First-principles data

DFT (PBE) run on B2 RuAl (#221) finished: bulk modulus = 205 GPa [observed: bulk modulus 208 GPa]
DFT (PBE) run on MnNi4In (#186) finished: formation energy = -0.06 eV per atom
revPBE run on MgAl2S4 (#227) finished: volume = 19.6 Å³ per atom [observed: MgAl2S4 (Pnma): volume 19.10 Å³/atom (diffraction)]
PBE+D3(BJ) run on BiSeI (#62), +1.6% uniaxial strain along [010], other dimensions held (remark: doubtful) finished: hole mass (harmonic mean over directions) = 0.744 m_e
PBE0@PBE run on ordered Si0.5Ge0.5 (#194), -1.2% uniaxial strain along [11-20] finished: computed band gap = 1.48 eV [observed: Si0.5Ge0.5 (alloy, amorphous): optical gap 1.45 eV (film, hydrogenated a-Si,Ge:H, about 50 at.% Ge, glow discharge, Tauc plot)]
DFT (PBE) run on Hg3SSeTe (#156) (remark: doubtful) finished: elastic constant C44 = 11.66 GPa, Poisson's ratio (Hill average) = 0.368, longitudinal speed of sound in a polycrystal = 2.750 km/s, transverse speed of sound in a polycrystal = 1.256 km/s, elastic Debye temperature = 133.5 K
PBE+D3(BJ) run on Sb2SeTe2 (#160), +0.5% uniaxial strain along [1-100] finished: energy relative to the unstrained cell = 0.123 meV/atom, uniaxial stress, positive in tension = 0.293 GPa
DFT-LDA run on TaV2W3 (#65), -0.75% uniaxial strain along [100] finished: volume = 14.8 Å³ per atom
DFT (PBEsol) run on D023 HfAl3 (#139), +1% biaxial strain in the (110) plane finished: density of states within about 0.2 eV of the Fermi level = 0.281 states/eV per atom, energy relative to the unstrained cell = 2.774 meV/atom, mean in-plane stress, positive in tension = 2.609 GPa
DFT (PBEsol) run on ordered Sc0.5In0.5N (#65) finished: volume = 11.9 Å³ per atom
PET-OMat-S (machine-learned potential) run on TiBr3, ultrathin sheet, +1.5% uniaxial strain along a shortest lattice vector finished: energy relative to the unstrained cell = -0.793 meV/atom, uniaxial stress, positive in tension = 0.129 N/m
LAK run on NaLaTi2O6 (#123) (remark: doubtful: it includes the strain energy of another functional's geometry) finished: formation energy = -3.41 eV per atom
DFT (PBE) run on Tl3NbS2Se2 (#42) (remark: doubtful: it includes the strain energy of another functional's geometry) finished: formation energy = -0.62 eV per atom
DFT (PBE) run on CdZnSeTe (#160) finished: lattice constant a = 4.359 Å, lattice constant c = 21.68 Å, density = 5.367 g/cm³, mean distance to the nearest neighbour = 2.638 Å
DFT (PBE) run on LuTaO4 (#13) (remark: doubtful) finished: lattice constant a = 5.034 Å [observed: a = 5.237, b = 5.424, c = 5.058 Å (M'-type fergusonite, P2/a, ceramic, P2/a setting, powder XRD, on the paper's own axes)]
DFT (PBE) run on ordered CdSe0.5Te0.5 (#160), -1.2% biaxial strain in the (0001) plane (remark: without LO-TO splitting) finished: highest zone-center phonon frequency = 165 cm⁻¹
DFT (PBE) run on anti-CdCl2-type Cs2O finished: volume = 38.1 Å³ per atom [observed: volume 33.10 Å³/atom (diffraction)]
PBE+D3(BJ) run on NbW3S7Se (#6), -1.5% uniaxial strain along [010] finished: longest distance from S to its first shell of neighbours = 2.458 Å, mean transverse strain = 0.244 %
SevenNet-0 (machine-learned potential) run on CoNiCu2 (#44) finished: shear modulus (Hill average) = 54.74 GPa, Young's modulus (Hill average) = 146.9 GPa, Poisson's ratio (Hill average) = 0.342, longitudinal speed of sound in a polycrystal = 5.033 km/s, transverse speed of sound in a polycrystal = 2.468 km/s, elastic Debye temperature = 367.7 K
DFT (PBEsol) run on cubic ZrO2 (Fm-3m) finished: formation energy = -3.49 eV per atom [observed: ZrO2 (monoclinic, P21/c): formation enthalpy -258.1 kcal/mol]
GW (G0W0@PBEsol) run on GeSi2 (#164), +1% biaxial strain in the (0001) plane finished: computed band gap = 0.82 eV
HSE06@PBE run on WSeTe, ultrathin sheet finished: ionization potential = 4.95 eV
DFT-LDA run on PbBr2 (#64), -0.5% biaxial strain in the (001) plane (remark: without LO-TO splitting) finished: highest zone-center phonon frequency = 157 cm⁻¹
DFT-LDA run on Li3SrAlTe4 (#215), +1% biaxial strain in the (001) plane finished: mean electron effective mass = 0.30 electron masses